[SCAN] Ga₅PSb₄ [R3m, no. 160] (remark: doubtful): electronic DOS in a window of about ±0.2 eV centered on the Fermi energy = 0.034 states/eV per atom
[LDA (VWN)] fluorite-type TbH₂, (111)-plane biaxial strain: -0.75% (remark: not the ground state; doubtful: the cells may differ in a second way, such as a distortion that only some of them made, so their differences needn't come from the stated change): electronic DOS in a window of about ±0.2 eV centered on the Fermi energy = 3.808 states/eV per atom
[r2SCAN meta-GGA] MoSiC₂ [P-4m2, no. 115], (001)-plane biaxial strain: +1%: electronic DOS in a window of about ±0.2 eV centered on the Fermi energy = 0.677 states/eV per atom, ⟨v_F⟩ = 3.847 10⁵ m/s, strain-induced change in total energy = 2.124 meV atom⁻¹, avg. in-plane stress (+ = tension) = 2.909 GPa
[DFT (PBEsol)] ZrTiSiGe [Pm, no. 6], P = 9 GPa: electronic DOS in a window of about ±0.2 eV centered on the Fermi energy = 0.253 states/eV per atom
[DFT (PBE)] CuNi [P-6m2, no. 187] (remark: doubtful): electronic DOS in a window of about ±0.2 eV centered on the Fermi energy = 0.876 states/eV per atom, spin polarization around the Fermi energy = -23.07 %, largest local magnetic moment (spin contribution) = 0.180 μB
[DFT (PBE)] WRe [R-3m, no. 166], P = 16 GPa: electronic DOS in a window of about ±0.2 eV centered on the Fermi energy = 0.861 states/eV per atom, enthalpy per atom referenced to the CsCl-type polymorph = 153.3 meV atom⁻¹
[MS2] bcc Ta: electronic DOS in a window of about ±0.2 eV centered on the Fermi energy = 1.289 states/eV per atom, ⟨v_F⟩ = 6.187 10⁵ m/s
[DFT-LDA] NiPt [R-3m, no. 166]: electronic DOS in a window of about ±0.2 eV centered on the Fermi energy = 1.586 states/eV per atom, ⟨v_F⟩ = 3.248 10⁵ m/s, spin polarization around the Fermi energy = -53.49 %, largest local magnetic moment (spin contribution) = 0.694 μB; vs experimental value: Ni0.5Pt0.5 (alloy, Fm-3m): ordered moment = 0.28 μB (for Ni, magnetic diffuse neutron scattering)
[DFT (PBEsol)] PbHgTe₂ [P4/mmm, no. 123] (remark: doubtful): electronic DOS in a window of about ±0.2 eV centered on the Fermi energy = 0.504 states/eV per atom, ⟨v_F⟩ = 5.002 10⁵ m/s
[DFT (PBE)] Co2AlNi [P-6m2]: electronic DOS in a window of about ±0.2 eV centered on the Fermi energy = 1.186 states/eV per atom, ⟨v_F⟩ = 1.896 10⁵ m/s, spin polarization around the Fermi energy = -63.85 %, largest local magnetic moment (spin contribution) = 1.403 μB, polarization-averaged intraband plasma energy = 4.753 eV, Drude plasma frequency for light polarized in the basal plane = 4.864 eV
[DFT (PBEsol)] MnCoSb₄ [P2/m, no. 10], uniaxial strain ε = -2% along [100]: electronic DOS in a window of about ±0.2 eV centered on the Fermi energy = 0.483 states/eV per atom, spin polarization around the Fermi energy = -35.30 %, largest local magnetic moment (spin contribution) = 2.130 μB, strain-induced change in total energy = 2.210 meV atom⁻¹, longitudinal stress in uniaxial tension (+) or compression (−) = -1.841 GPa
[DFT (PBE)] B₄NPSb₂ [R3m, no. 160]: electronic DOS in a window of about ±0.2 eV centered on the Fermi energy = 0.106 states/eV per atom
[LAK] Mn₂Sb [P4/nmm, no. 129], spins antiparallel between neighbouring (110) planes: electronic DOS in a window of about ±0.2 eV centered on the Fermi energy = 0.403 states/eV per atom, spin polarization around the Fermi energy = 66.82 %, largest local magnetic moment (spin contribution) = 3.841 μB; vs experimental value: Mn2Sb (Cu2Sb type, P4/nmm): ordered moment = 3.87 μB (for Mn, Mn II site)
[DFT-LDA] WC-type NbN: electronic DOS in a window of about ±0.2 eV centered on the Fermi energy = 0.123 states/eV per atom, Hill shear modulus = 235.4 GPa, Young's modulus (Voigt–Reuss–Hill average) = 578.0 GPa, stiffness matrix element C11 = 625.0 GPa, stiffness matrix element C12 = 235.3 GPa, stiffness matrix element C13 = 158.3 GPa; vs experimental value: NbN (hexagonal epsilon, P63/mmc): Young's modulus = 510 GPa (ceramic, 300 K, ultrasonic measurements); NbN (hexagonal epsilon-NbN, P63/mmc): shear modulus = 200.5 GPa (ceramic, 300 K, ultrasonic interferometry)
[DFT-LDA] Ti6GaBSb [P-6], +1% uniaxial strain along [0001], other dimensions held: electronic DOS in a window of about ±0.2 eV centered on the Fermi energy = 0.711 states/eV per atom
[DFT (PBE)] cubic CrN (remark: not the ground state): electronic DOS in a window of about ±0.2 eV centered on the Fermi energy = 1.129 states/eV per atom, ⟨v_F⟩ = 2.158 10⁵ m/s, spin polarization around the Fermi energy = 72.38 %, largest local magnetic moment (spin contribution) = 2.470 μB; vs experimental value: ordered moment = 2.4 μB (for Cr, in the orthorhombic phase below the Néel point, by neutron diffraction)
[DFT (PBEsol)] CdSbSnBr [Pmmn, no. 59], uniaxial strain ε = +1.5% along [010]: electronic DOS in a window of about ±0.2 eV centered on the Fermi energy = 0.273 states/eV per atom, strain-induced change in total energy = 0.566 meV atom⁻¹, longitudinal stress in uniaxial tension (+) or compression (−) = 0.364 GPa
[r2SCAN meta-GGA] Cu₃AsSe₂S₂ [Cmm2, no. 35]: electronic DOS in a window of about ±0.2 eV centered on the Fermi energy = 0.222 states/eV per atom
[DFT (PBEsol)] PtGe₂ [Pnnm, no. 58], (001)-plane biaxial strain: +2%: electronic DOS in a window of about ±0.2 eV centered on the Fermi energy = 0.366 states/eV per atom, strain-induced change in total energy = 10.81 meV atom⁻¹, avg. in-plane stress (+ = tension) = 5.326 GPa
[vdW-DF2] TcN [Fm-3m, no. 225]: electronic DOS in a window of about ±0.2 eV centered on the Fermi energy = 1.255 states/eV per atom, ⟨v_F⟩ = 3.178 10⁵ m/s, energy relative to the NiAs-type phase = 348.2 meV atom⁻¹
[rSCAN] NbMoGe₂Si₂ [F222, no. 22], uniaxial strain ε = -2.25% along [100]: electronic DOS in a window of about ±0.2 eV centered on the Fermi energy = 0.407 states/eV per atom
[DFT (PBE)] Al₃Pt₂ [R-3m, no. 166]: electronic DOS in a window of about ±0.2 eV centered on the Fermi energy = 0.459 states/eV per atom
[DFT (PBE)] HfNb₂CN₂ [P-3m1, no. 164]: electronic DOS in a window of about ±0.2 eV centered on the Fermi energy = 0.378 states/eV per atom
[r2SCAN meta-GGA] BAlSb₂ [P3m1, no. 156]: electronic DOS in a window of about ±0.2 eV centered on the Fermi energy = 0.041 states/eV per atom